Relaxed structures from a DFT study of Bi on Ca's site in CaF2 (Fm-3m)

They can include metastable forms and reference structures, such as a clean host or a free molecule. Learned potentials proposed many of the starting structures, and made any amorphous part.

A periodic cell (BiCa19F40, charge +1), relaxed in DD-RSH-CAM:
60
Lattice="-2.7192 5.4383 8.1575 8.1575 5.4383 2.7192 -8.1575 5.4383 -2.7192" pbc="T T T"
F -6.829 6.788 -1.372
F -4.121 4.079 -1.348
F -4.121 6.798 -1.348
Ca -2.767 2.763 0.006
Ca -5.429 5.439 0.046
Ca -0.013 5.439 0
Ca -2.766 8.114 0.006
F -6.814 6.805 1.342
F -1.36 9.528 1.342
F 1.329 9.527 1.347
F -4.091 4.087 1.378
F -1.371 4.073 1.374
F 1.361 4.073 1.358
F -4.091 6.791 1.378
F -1.371 6.804 1.374
F 1.361 6.804 1.358
F -4.074 9.511 1.357
Ca -2.726 5.439 2.744
Ca 2.731 5.439 2.713
Bi 8.144 5.439 2.719
Ca -5.451 8.158 2.719
Ca -2.779 10.877 2.742
Ca -0.007 2.764 2.753
Ca -0.007 8.114 2.753
F -1.384 9.518 4.05
F -1.384 12.237 4.05
F -1.361 4.079 4.108
F 1.365 4.087 4.077
F -4.089 6.806 4.097
F -1.361 6.798 4.108
F 1.365 6.791 4.077
F 4.083 6.805 4.076
F 6.798 6.787 4.061
F -9.542 9.527 4.096
F -6.828 9.51 4.081
F -4.11 9.525 4.08
F 1.344 9.51 4.061
F -4.11 12.229 4.08
Ca 0.033 5.439 5.415
Ca -2.738 8.202 5.404
Ca 2.706 8.158 5.438
Ca -5.476 10.877 5.444
Ca -0.019 10.877 5.414
Ca -2.739 13.553 5.404
F -4.074 6.787 6.811
F -1.386 6.788 6.815
F 1.329 6.806 6.801
F -4.107 9.511 6.799
F -1.375 9.511 6.783
F 1.345 9.525 6.779
F 4.068 9.511 6.816
F -4.107 12.242 6.8
F -1.375 12.243 6.783
F 1.345 12.229 6.779
Ca 2.682 10.877 8.111
Ca 0.021 8.202 8.151
Ca 0.021 13.552 8.151
F 1.375 9.517 9.505
F 4.083 9.528 9.53
F 1.375 12.237 9.505

A periodic cell (BiCa19F40, net moment 1 μB), relaxed in DD-RSH-CAM:
60
Lattice="-2.7192 5.4383 8.1575 8.1575 5.4383 2.7192 -8.1575 5.4383 -2.7192" pbc="T T T"
F -4.081 4.081 -1.354
F -6.806 6.807 -1.295
F -4.113 6.792 -1.347
Ca -2.759 2.746 0.001
Ca -5.434 5.438 0.039
Ca -0.013 5.438 0
Ca -2.769 8.118 0.021
F -1.376 6.699 1.312
F -4.198 9.527 1.341
F -1.373 4.045 1.367
F -4.093 4.081 1.356
F 1.355 4.073 1.376
F -6.809 6.804 1.377
F -4.104 6.79 1.377
F 1.342 6.806 1.358
F 4.055 6.796 1.354
F 1.412 9.51 1.371
F -1.669 9.228 1.641
Ca -2.729 5.429 2.715
Ca 2.701 5.44 2.71
Bi 8.145 5.44 2.718
Ca -0.042 8.123 2.741
Ca -5.461 8.165 2.723
Ca -2.77 10.849 2.741
Ca -0.014 2.752 2.756
F -1.388 6.775 3.992
F -1.378 4.081 4.098
F 1.318 4.09 4.085
F -4.094 6.802 4.086
F 1.357 6.8 4.077
F 4.073 6.801 4.072
F 6.775 6.828 4.082
F -9.52 9.487 4.075
F -6.819 9.515 4.086
F -4.102 9.516 4.081
F 1.348 9.513 4.071
F -4.063 12.226 4.073
F -1.367 12.236 4.059
F -1.357 9.541 4.165
Ca 0.025 5.467 5.417
Ca -2.704 8.192 5.416
Ca 2.716 8.151 5.435
Ca -5.446 10.876 5.448
Ca -0.017 10.887 5.442
Ca -2.731 13.564 5.401
F -1.077 7.088 6.516
F -4.158 6.806 6.786
F 1.453 6.789 6.817
F -4.088 9.51 6.799
F 1.358 9.526 6.78
F 4.063 9.511 6.78
F -1.369 9.617 6.845
F -4.1 12.243 6.781
F 1.347 12.235 6.801
F -1.372 12.27 6.79
Ca 0.024 8.197 8.136
Ca 2.689 10.878 8.118
Ca 0.013 13.569 8.157
F 1.367 9.524 9.505
F 4.06 9.509 9.453

A periodic cell (BiCa19F40, charge -1), relaxed in DD-RSH-CAM with forces of up to 0.16 eV/Å left:
60
Lattice="-2.7192 5.4383 8.1575 8.1575 5.4383 2.7192 -8.1575 5.4383 -2.7192" pbc="T T T"
F -3.995 3.966 -1.322
F -6.557 7.08 -1.02
Ca -5.412 5.417 -0.081
Ca -2.675 2.647 0.012
Ca -2.738 8.119 0.008
F -4.077 4.04 1.33
F 1.3 4.123 1.325
F -4.099 6.738 1.333
F -1.378 6.752 1.334
F -4.11 9.469 1.349
F 3.985 4.04 1.351
F -1.361 4.111 1.373
F 4.067 6.73 1.374
F 1.35 6.762 1.356
F -1.423 9.395 1.389
F -6.839 6.746 1.476
F 1.343 9.331 1.459
Ca -2.727 5.394 2.699
Ca 2.677 5.387 2.689
Ca -5.455 8.094 2.678
Ca -0.061 8.097 2.737
Ca -2.73 10.848 2.695
Ca -0.03 2.7 2.755
F -1.391 6.737 4.027
F 3.989 6.735 4.044
F -4.094 6.765 4.004
F -6.82 9.386 3.987
F -4.085 12.197 4.048
F 1.342 4.071 4.063
F 1.31 6.77 4.054
F -4.133 9.496 4.056
F -1.393 9.475 4.078
F 1.345 9.495 4.075
F -1.352 4.037 4.188
F -1.383 12.165 4.173
F 6.58 6.971 4.317
Bi -10.46 10.591 5.147
Ca 0.057 5.456 5.448
Ca 2.724 8.144 5.384
Ca -2.79 8.171 5.385
Ca -5.518 10.834 5.419
F -8.299 10.872 5.422
Ca -2.788 13.523 5.412
Ca -0.013 10.837 5.461
F -1.37 6.912 6.604
F -4.139 6.782 6.656
F 1.444 6.811 6.706
F 4.081 9.484 6.741
F -4.074 9.48 6.79
F -1.372 9.539 6.791
F 1.35 9.469 6.792
F -4.035 12.149 6.763
F -6.646 12.226 6.814
F 1.351 12.178 6.85
F -1.327 12.332 6.824
Ca 2.682 10.823 8.134
Ca -2.721 10.861 8.144
Ca 0.012 8.055 8.181
Ca 0.068 13.556 8.222
F 3.862 9.364 9.397

A periodic cell (BiCa19F40, charge -2, net moment 1 μB), relaxed in DD-RSH-CAM with forces of up to 0.18 eV/Å left:
60
Lattice="-2.7192 5.4383 8.1575 8.1575 5.4383 2.7192 -8.1575 5.4383 -2.7192" pbc="T T T"
F -6.598 7.021 -1.062
Ca -5.417 5.417 -0.072
Ca -2.692 2.654 0.01
Ca -2.759 8.118 0.025
F -4.089 4.038 1.332
F -1.384 4.09 1.346
F -1.407 6.72 1.298
F -4.108 6.75 1.33
F -4.181 9.479 1.349
F 3.972 4.038 1.381
F 1.279 4.093 1.359
F 1.296 6.709 1.355
F 3.985 6.727 1.393
F -6.83 6.758 1.47
F -1.588 9.292 1.548
F 1.628 9.182 1.739
Ca -0.028 2.679 2.728
Ca -2.73 5.389 2.69
Ca 2.641 5.386 2.696
Ca -5.463 8.094 2.689
Ca -0.051 8.117 2.733
Ca -2.727 10.84 2.702
F -4.099 6.746 3.976
F -1.404 6.721 3.952
F -6.788 9.386 3.991
F -4.039 12.19 4.041
F -1.365 4.012 4.1
F 1.316 4.066 4.072
F 3.979 6.739 4.058
F 1.317 6.785 4.064
F -4.106 9.479 4.053
F -1.378 9.49 4.142
F 1.322 9.514 4.212
F -1.363 12.167 4.151
F 6.576 6.95 4.293
Bi -10.522 10.396 4.939
F -8.338 10.82 5.34
Ca -2.754 8.148 5.407
Ca 2.718 8.149 5.401
Ca -5.471 10.822 5.424
Ca -2.759 13.517 5.387
Ca 0.053 5.476 5.47
Ca -0.017 10.854 5.496
F -1.024 7.208 6.409
F -4.322 6.954 6.555
F 1.55 6.771 6.737
F 4.07 9.479 6.743
F -6.639 9.432 6.81
F -4.027 9.535 6.782
F 1.357 9.46 6.848
F -6.664 12.214 6.813
F -4.044 12.187 6.751
F -1.32 12.339 6.803
F -1.369 9.65 6.85
F 1.353 12.187 6.852
Ca -2.727 10.877 8.148
Ca 2.651 10.855 8.138
Ca 0.005 8.042 8.187
Ca 0.044 13.593 8.24
F 3.811 9.374 9.384

A periodic cell (BiCa19F40, charge -3), relaxed in DD-RSH-CAM with forces of up to 0.14 eV/Å left:
60
Lattice="-2.7192 5.4383 8.1575 8.1575 5.4383 2.7192 -8.1575 5.4383 -2.7192" pbc="T T T"
F -6.587 6.977 -1.158
Ca -2.731 2.687 -0.114
Ca -5.43 5.44 -0.004
Ca -2.754 8.203 0.064
F -1.349 6.681 1.195
F -4.054 4.058 1.275
F -1.331 4.07 1.293
F -4.106 6.777 1.294
F -4.33 9.543 1.344
F 1.343 4.118 1.422
F 4.004 4.088 1.37
F 1.248 6.755 1.41
F 3.837 6.796 1.395
F -6.761 6.818 1.463
F 1.625 9.264 1.656
F -2.209 8.669 2.232
Ca -2.669 5.414 2.608
Bi 7.283 5.426 2.712
Ca 2.662 5.467 2.739
Ca -0.069 8.165 2.723
Ca -2.747 10.794 2.662
Ca 0.062 2.734 2.763
Ca -5.373 8.136 2.799
F -3.994 6.657 3.916
F -9.322 9.347 3.867
F -1.353 4.063 3.981
F -1.324 6.704 3.983
F -3.994 12.2 4.038
F 1.288 4.1 4.134
F 1.335 6.838 4.112
F 4.015 6.812 4.091
F -6.715 9.546 4.09
F -4.033 9.549 4.078
F 1.401 9.562 4.2
F -1.27 12.197 4.169
F -1.259 9.551 4.283
F 6.678 7.031 4.376
Ca -2.734 8.125 5.383
Ca 2.76 8.166 5.442
Ca -2.646 13.556 5.366
Ca -0.002 5.456 5.459
Ca -5.335 10.858 5.465
Ca 0.048 10.876 5.52
F -4.934 7.672 5.878
F -1.051 7.097 6.517
F 4.159 9.466 6.644
F -3.979 12.208 6.733
F 1.506 6.782 6.824
F -6.709 9.605 6.785
F -3.895 9.606 6.823
F 1.353 12.243 6.815
F -6.679 12.251 6.782
F 1.445 9.519 6.858
F -1.24 9.603 6.929
F -1.309 12.231 6.858
Ca 0.037 8.144 8.18
Ca -2.666 10.878 8.155
Ca 2.682 10.965 8.208
Ca 0.008 13.657 8.174
F 3.955 9.273 9.18

A periodic cell (BiCa19F40, net moment 1 μB), relaxed in HSE06:
60
Lattice="-2.7192 5.4383 8.1575 8.1575 5.4383 2.7192 -8.1575 5.4383 -2.7192" pbc="T T T"
F -4.097 4.08 -1.353
F -6.536 7.068 -1.071
Ca -2.756 2.752 0.012
Ca 0 5.438 0.013
Ca -5.42 5.462 0.048
Ca -2.74 8.126 -0.011
Bi -0.001 10.875 0.012
F -4.084 4.088 1.347
F -1.376 4.073 1.38
F 3.997 4.1 1.388
F 1.313 4.17 1.375
F -4.078 6.798 1.382
F -1.358 6.805 1.369
F 1.367 6.829 1.373
F 4.097 6.795 1.379
F -4.073 9.513 1.374
F -1.38 9.501 1.44
F 1.372 9.483 1.392
F -6.819 6.787 1.472
Ca -2.709 5.44 2.727
Ca 2.715 5.446 2.729
Ca -5.435 8.149 2.739
Ca 0.016 2.754 2.766
Ca 0.001 8.13 2.759
Ca -2.76 10.877 2.75
F -1.348 4.086 4.111
F 1.377 4.083 4.101
F -4.072 6.801 4.097
F -1.355 6.795 4.083
F 1.359 6.796 4.094
F 4.061 6.804 4.094
F 6.733 6.814 4.106
F -9.452 9.5 4.078
F -6.781 9.51 4.089
F -4.078 9.518 4.09
F -1.365 9.519 4.101
F 1.353 9.513 4.086
F -4.097 12.231 4.084
F -1.371 12.228 4.073
Ca 0.04 5.437 5.434
Ca -2.72 8.184 5.425
Ca 2.716 8.165 5.445
Ca -2.735 13.56 5.418
Ca -5.435 10.868 5.455
Ca -0.01 10.873 5.457
F -1.339 6.813 6.744
F 4.1 9.527 6.712
F -4.092 6.831 6.792
F 1.354 6.801 6.81
F -4.086 9.485 6.81
F -1.361 9.509 6.815
F 1.359 9.516 6.801
F -4.033 12.144 6.809
F -6.716 12.214 6.796
F -1.343 12.241 6.804
F 1.365 12.226 6.836
Ca 2.7 10.851 8.135
Ca 0.02 8.188 8.195
Ca 0.037 13.562 8.172
F 3.816 9.246 9.255

A periodic cell (BiCa19F40, atomic moments summing to 0.8 μB), relaxed in r2SCAN:
60
Lattice="-2.7192 5.4383 8.1575 8.1575 5.4383 2.7192 -8.1575 5.4383 -2.7192" pbc="T T T"
F -6.539 7.065 -1.101
Ca -2.752 2.75 -0.014
Ca -5.42 5.46 0.02
Ca -2.739 8.128 -0.034
F -4.083 4.087 1.326
F 1.318 4.165 1.347
F -1.358 6.805 1.343
F 1.366 6.827 1.347
F -4.073 9.514 1.349
F -1.374 4.074 1.352
F 4.004 4.1 1.363
F -6.818 6.788 1.437
F -4.077 6.799 1.358
F -1.38 9.502 1.413
F 1.373 9.481 1.365
Ca 0.013 2.753 2.737
Ca -2.71 5.442 2.701
Ca 2.716 5.446 2.703
Ca 0 8.132 2.732
Ca -5.436 8.15 2.711
Ca -2.759 10.877 2.725
F -1.37 12.229 4.047
F -1.35 4.088 4.084
F 1.378 4.084 4.073
F -4.073 6.801 4.071
F -1.355 6.795 4.06
F 1.362 6.798 4.067
F 4.064 6.804 4.068
F 6.734 6.814 4.08
F -9.454 9.502 4.051
F -6.783 9.511 4.063
F -4.081 9.518 4.065
F -1.364 9.522 4.071
F 1.354 9.514 4.06
F -4.098 12.232 4.058
Ca 0.039 5.438 5.407
Ca -2.719 8.184 5.399
Ca 2.717 8.166 5.42
Ca -5.436 10.869 5.429
Ca -0.009 10.875 5.429
Ca -2.732 13.564 5.394
F -1.339 6.814 6.719
F 4.098 9.528 6.693
F -4.091 6.834 6.766
F 1.354 6.802 6.783
F -6.816 9.52 6.779
F -4.084 9.489 6.784
F -1.361 9.511 6.788
F 1.358 9.517 6.774
F -6.723 12.215 6.769
F -4.037 12.152 6.784
F -1.345 12.242 6.778
F 1.364 12.229 6.804
Bi -2.718 5.439 8.146
Ca -2.719 10.877 8.144
Ca 2.701 10.856 8.11
Ca 0.034 13.565 8.144
Ca 0.02 8.188 8.165
F 3.82 9.251 9.232
F 1.378 12.233 9.509

A periodic cell (BiCa19F40, charge -2, atomic moments summing to 0.7 μB), relaxed in r2SCAN with forces of up to 0.13 eV/Å left:
60
Lattice="-2.7192 5.4383 8.1575 8.1575 5.4383 2.7192 -8.1575 5.4383 -2.7192" pbc="T T T"
F -4.023 4.054 -1.337
F -6.619 6.914 -1.175
Ca -2.748 2.698 0.038
Ca -5.454 5.407 0.004
Ca -0.008 5.44 0.011
Ca -2.745 8.106 0.032
F -1.373 4.087 1.325
F -4.103 6.756 1.323
F -1.395 6.751 1.338
F -4.104 4.041 1.386
F 1.349 4.083 1.376
F -6.817 6.739 1.443
F 1.316 6.727 1.401
F 3.966 6.72 1.411
F -4.123 9.483 1.374
F 1.514 9.329 1.546
F -1.484 9.387 1.617
Ca 0.011 2.648 2.693
Ca 2.7 5.382 2.731
Ca -5.471 8.143 2.722
Ca 0.026 8.121 2.749
Ca -2.734 5.388 2.769
Ca -2.743 10.858 2.79
F -1.332 3.997 3.937
F -4.132 6.783 3.896
F -9.168 9.217 3.86
F -1.33 6.784 3.96
F 1.338 4.036 4.087
F 1.341 6.746 4.1
F 3.994 6.747 4.108
F -6.683 9.511 4.111
F -4.039 9.465 4.091
F -4.04 12.196 4.1
F -1.34 9.486 4.174
F 1.348 9.482 4.162
F -1.338 12.18 4.168
F 6.592 6.913 4.29
Ca -0.07 5.414 5.425
Ca -2.693 8.038 5.432
Ca -2.658 13.627 5.421
Ca 2.684 8.092 5.457
Ca -5.389 10.846 5.46
Ca -0.02 10.834 5.512
F -2.824 5.375 5.583
F -4.464 7.202 6.467
F -1.1 6.988 6.639
F 1.447 6.747 6.822
F 3.987 9.383 6.776
F 1.352 9.493 6.834
F -4.029 9.63 6.819
F -6.732 12.175 6.801
F 1.348 12.215 6.839
F -4.074 12.32 6.768
F -1.365 9.524 6.865
F -1.366 12.159 6.854
Ca 2.769 10.894 8.122
Ca 0.006 8.111 8.188
Ca 0.023 13.554 8.21
F 1.386 9.458 9.514
Bi 4.951 10.414 10.522
